Simulation summary

Q: What does DFT (r2SCAN) give for AlPdAu6 (#139)?
A: The volume is 16.8 Å3/atom.

Task: estimate the HISS result for BaCa3ZnAg (#44).
Answer: volume 35.1 Å3/atom

Q: What does PET-OMat-S (machine-learned potential) give for Sn5Ge4Pb3 (#8)?
A: The volume is 33.9 Å3/atom.

Task: estimate the rMS-RPBEl result for SnAu2Sb (#6).
Answer: volume 22.0 Å3/atom

Q: What does DFT-PBEsol give for WMoPt4 (#123) (+1.6% strain applied along the [001] axis)?
A: The volume is 15.1 Å3/atom.

Task: estimate the DFT (r2SCAN) result for Ga2TeS (R3m).
Answer: volume 22.1 Å3/atom

In the lab, CaNb2O6 (Pbcn) shows a volume of 12.41 Å³/atom (diffraction).
Task: estimate the DFT (r2SCAN) result for calcium metaniobate (#12).
Answer: volume 13.8 Å3/atom

Q: What does MACE-MPA-0 (machine-learned potential) give for YPtAs (#187)?
A: The volume is 20.6 Å3/atom.

Task: estimate the HSE06+D3(BJ) result for AlGaSe2 (Cm).
Answer: volume 23.7 Å3/atom

Task: estimate the DFT (LDA) result for Mg4GeSe5 (#87) ((001)-plane biaxial strain: +0.5%).
Answer: volume 20.2 Å3/atom

Q: What does DFT (r2SCAN) give for BaSrCa2Ge2 (#31)?
A: The volume is 32.0 Å3/atom.

Q: What does SevenNet-l3i5 (machine-learned potential) give for Ag2Se3Mo3O16 (C2)?
A: The volume is 15.2 Å3/atom.

Q: What does r2SCAN+SOC give for W4Si7Ge (#44)?
A: The volume is 13.6 Å3/atom.

Task: estimate the DFT-PBEsol result for NiNb (#11).
Answer: volume 13.8 Å3/atom

Task: estimate the BEEF-vdW result for InPCl6 (#149).
Answer: volume 27.6 Å3/atom

Q: What does DFT (LDA) give for CuInGeTe3Se (#1)?
A: The volume is 28.0 Å3/atom.

As measured, Si (Fd-3m) has a volume of 20.02 Å³/atom (298 K, diffraction).
Task: estimate the PET-OMat-S (machine-learned potential) result for hexagonal diamond Si (P63/mmc).
Answer: volume 20.4 Å3/atom

Task: estimate the SevenNet-0 (machine-learned potential) result for Rb3LaBr6 (#12).
Answer: volume 44.3 Å3/atom

Q: What does r2SCAN+D3(BJ) give for ZrTiAs2O (#12)?
A: The volume is 18.1 Å3/atom.

As measured, BeO (P63mc) has a volume of 6.90 Å³/atom (diffraction).
Task: estimate the MS-B86bl result for bromellite (beryllium monoxide).
Answer: volume 7.0 Å3/atom

Q: What does hybrid DFT (HSE06) give for In3N2As (#119)?
A: The volume is 19.1 Å3/atom.

Q: What does r2SCAN+D3(BJ)-ATM+SOC give for AlScIn2N4 (#65)?
A: The volume is 11.2 Å3/atom.

Task: estimate the DFT (r2SCAN) result for TiAl5 (R-3c).
Answer: volume 15.9 Å3/atom

Task: estimate the DFT-PBEsol result for Sn2GeSi5 (#156) ((0001)-plane biaxial strain: -1.6%).
Answer: volume 23.0 Å3/atom

Task: estimate the DFT (r2SCAN) result for IrCo2Al3 (#65).
Answer: volume 12.1 Å3/atom

Q: What does DFT-PBEsol give for Pb2SnSe2Te (#164) ((10-10)-plane biaxial strain: +4.5%)?
A: The volume is 30.6 Å3/atom.

Experimentally, KZnF3 (Pm-3m) has a volume of 13.29 Å³/atom (diffraction).
Task: estimate the DFT-PBEsol result for perovskite potassium zinc trifluoride.
Answer: volume 13.3 Å3/atom

Q: What does DFT (r2SCAN) give for BaCaO2 (#51)?
A: The volume is 17.6 Å3/atom.

Task: estimate the DFT (r2SCAN) result for CuTi2As3 (#115).
Answer: volume 16.1 Å3/atom

Q: What does r2SCAN+rVV10 give for LaLuNb2O8 (#8) ((001)-plane biaxial strain: +2%)?
A: The volume is 13.5 Å3/atom.

Task: estimate the DFT (r2SCAN) result for HgMoN2 (#186).
Answer: volume 12.5 Å3/atom

Task: estimate the optB88-vdW result for Sc3Zr (Pmm2).
Answer: volume 23.5 Å3/atom